Calculated properties

When rhombohedral potassium hexafluoroiodate in #148 is calculated with r2SCAN meta-GGA (remark: doubtful: two programs disagree under PBEsol), the volume per atom is 15.6 Å³ per atom. When monoclinic Li2AcBSe3S in #8 is calculated with PET-OMat-S+D3(BJ) (machine-learned potential), the volume per atom is 20.0 Å³ per atom. We ran DFT (PBEsol) on rhombohedral ThOsH6 in #166 (at 4 GPa) and found that its volume per atom is 8.0 Å³ per atom. When tetragonal TiRh2Al3 in #123 (+1.5% biaxial strain in the (001) plane) is calculated with r2SCAN+rVV10, the volume per atom is 14.3 Å³ per atom. When tetragonal TiHg in #129 is calculated with HISS, the volume per atom is 18.7 Å³ per atom. Measurements on TiHg (P4/mmm) find a volume of 18.29 Å³/atom (diffraction). We ran r2SCAN+D3(BJ) on monoclinic ZnAsS3 in #12 (+1.5% biaxial strain in the (001) plane) and found that its volume per atom is 21.1 Å³ per atom. When monoclinic CdSnZn2Te4 in #12 (+2% biaxial strain in the (010) plane) is calculated with PET-OMat-S (machine-learned potential), the volume per atom is 27.7 Å³ per atom. When monoclinic hafnium dioxide in #14 (at 6 GPa) is calculated with r2SCAN meta-GGA, the volume per atom is 11.0 Å³ per atom. When HfO2 (P21/c) at ambient pressure is measured, the volume is 11.53 Å³/atom (diffraction). We ran HSE06 hybrid DFT on Sc3GaN4 in Cmmm and found that its volume per atom is 10.9 Å³ per atom. When orthorhombic Pt2PdAl in #69 is calculated with r2SCAN meta-GGA, the volume per atom is 14.7 Å³ per atom. We ran r2SCAN meta-GGA on tetragonal Al5As2Sb3 in #119 and found that its volume per atom is 26.8 Å³ per atom. When SnSb2Te4 in R-3m (-2.4% biaxial strain in the (0001) plane) is calculated with DFT-LDA, the volume per atom is 30.5 Å³ per atom. Measurements on unstrained SnSb2Te4 (R-3m) find a volume of 31.94 Å³/atom (diffraction).